{"formula": "CuBC4N4", "sg": "P-43m", "case": "-2.4% biaxial strain in the (001) plane", "xc": "r2SCAN", "cell volume per atom [A^3/atom]": 15.5}
{"formula": "monoclinic PbZrO₃ (lead zirconium oxide)", "sg": "P2₁/m, no. 11", "expt.": "PbZrO3 (Pbam): volume = 14.25 Å³/atom (300 K, diffraction)", "xc": "r2SCAN", "cell volume per atom [A^3/atom]": 14.0}
{"formula": "Cd2HgO3", "sg": "R-3m", "xc": "SevenNet-0 (machine-learned potential)", "cell volume per atom [A^3/atom]": 15.9}
{"formula": "monoclinic CuCdAlTe₃", "sg": "Cm, no. 8", "xc": "PBEsol", "cell volume per atom [A^3/atom]": 29.1}
{"formula": "V2AlC", "sg": "R-3m", "xc": "r2SCAN", "cell volume per atom [A^3/atom]": 12.1}
{"formula": "tetragonal LaBiO₂Cl₂", "sg": "P4mm, no. 99", "xc": "PBEsol", "cell volume per atom [A^3/atom]": 18.6}
{"formula": "monoclinic CsRbTl₂Hg₂S₄", "sg": "P2, no. 3", "case": "(001) biaxial strain, ε = -0.5%", "xc": "PET-OMat-S (machine-learned potential)", "cell volume per atom [A^3/atom]": 38.6}
{"formula": "Pd8SnGe", "sg": "C2/m", "xc": "r2SCAN", "cell volume per atom [A^3/atom]": 16.6}
{"formula": "cubic IrCd₂", "sg": "Fm3̄m, no. 225", "xc": "r2SCAN", "cell volume per atom [A^3/atom]": 21.2}
{"formula": "tetragonal Au₂CuSbSe₄", "sg": "I4̄2m, no. 121", "xc": "vdW-DF2", "cell volume per atom [A^3/atom]": 29.5}
{"formula": "trigonal ZnSe (zinc monoselenide)", "sg": "P3m1, no. 156", "case": "(0001) biaxial strain, ε = +1%", "expt.": "unstrained ZnSe (F-43m): volume = 22.76 Å³/atom (diffraction)", "xc": "Stillinger-Weber (force field)", "cell volume per atom [A^3/atom]": 23.0}
{"formula": "tetragonal KAlSiO₄", "sg": "I4̄, no. 82", "case": "(110) biaxial strain, ε = +3.6%", "expt.": "unstrained KAlSiO4 (P63): volume = 14.32 Å³/atom (diffraction)", "xc": "PBEsol", "cell volume per atom [A^3/atom]": 16.1}